formula	space group	case	functional	remark	average volume per atom [Å3/atom]	lab value
LaClAt2	R3m	-	r2SCAN+D3(BJ)	-	39.6	-
tetragonal Ba2 Nb1 O6 Ti1	P4/mmm	-	r²SCAN	-	13.3	-
monoclinic C4 Hf2 V1 W1	C2/m	-	r²SCAN	-	11.0	-
rhombohedral strontium hexafluorogermanate	R-3	-	GGA-PBEsol	-	16.0	-
monoclinic As3 Mo2	C2/m	[001] axis strained uniaxially by +2%	GGA-PBEsol	-	17.1	-
Hg3WN4	I-42m	+2% uniaxial strain along [001]	GGA-PBEsol	-	15.8	-
tetragonal Br2 Cl2 Cu1 Tl2	I4/mmm	-	r²SCAN	-	27.4	-
monoclinic Au2 Bi1 In1 Sn1	C2/m	-	r²SCAN	-	25.3	-
monoclinic O8 Sn1 V3	P2	-	MACE-MPA-0 (machine-learned potential)	-	10.8	-
Co2WSi3	P-4m2	+0.8% biaxial strain in the (001) plane	PET-OMat-S (machine-learned potential)	-	13.8	-
MgPt2Al	P4/mmm	+1% uniaxial strain along [001]	r²SCAN	-	15.0	-
monoclinic Ca1 Co1 O8 S2	C2/m	[100] axis strained uniaxially by +1%	r²SCAN	-	12.3	-
MnP-type rhodium monogermanide	-	-	optB86b-vdW	-	15.4	volume = 15.01 Å³/atom (diffraction)
rhombohedral Cd6 S5 Te1	R3	at a pressure of 1.5 GPa	PET-MAD-S 1.6+D3(BJ) (machine-learned potential)	-	25.7	-
ZrTe2	R-3m	-	rev-vdW-DF2	-	31.1	-
rhombohedral F6 Os1 Rb1	R-3m	-	MS-B86bl	-	19.7	-
trigonal ordered Sr0.5Ca0.5O	P-3m1	ordered P-3m1 structure with 12% unlike-atom pairs	rigid-ion Morse (force field)	-	15.3	-
monoclinic S4 Sc1 Ta1	P2/m	under biaxial strain of +2.4% in the (100) plane	r2SCAN+D3(BJ)	-	21.9	-
orthorhombic Nb11 Ta1	Cmmm	at a pressure of 3 GPa	GFN1-xTB (tight binding)	-	18.4	-
monoclinic As1 Au1 Se2 Y4	P2/m	-	GGA-PBEsol	-	23.8	-
triclinic C20H16Br4InS8Se8	P-1	-	r2SCAN+D3(BJ)	-	16.0	-
1T-Nb2CS2	-	-	r2SCAN+D3(BJ)	-	15.9	volume = 15.82 Å³/atom (diffraction)
tetragonal Co4 Hf3 V1	P4/mmm	-	GGA-PBEsol	-	14.2	-
rhombohedral Ru4 Ti3 Zn1	R-3m	-	GGA-PBEsol	-	13.8	-
hexagonal Co1 S1 Se1 Sn3 Ti3	P-6	-	MACE-MPA-0 (machine-learned potential)	-	18.7	-
rhombohedral Li5 Na1 O6	R32	-	r²SCAN	-	9.0	-
rhombohedral lanthanum manganese oxide	R-3	-	MACE-MPA-0 (machine-learned potential)	not the ground state	12.6	LaMnO3 (Pnma): volume = 12.24 Å³/atom (diffraction)
monoclinic Ag3 Pd4 Sn2	C2/m	-	PET-OMat-S (machine-learned potential)	-	17.3	-
In4Si3GeO14	R-3m	-	r²SCAN	-	9.8	-
In6S2Te7	C2/m	-	PET-MAD-S 1.6 (machine-learned potential)	-	30.2	-
orthorhombic Mg2 Pd3 Pt9 Sc2	Fmm2	-	PET-OMAD-S (machine-learned potential)	-	15.1	-
Sc2TaC2	C2/c	-3% biaxial strain in the (001) plane	HSE	-	13.8	-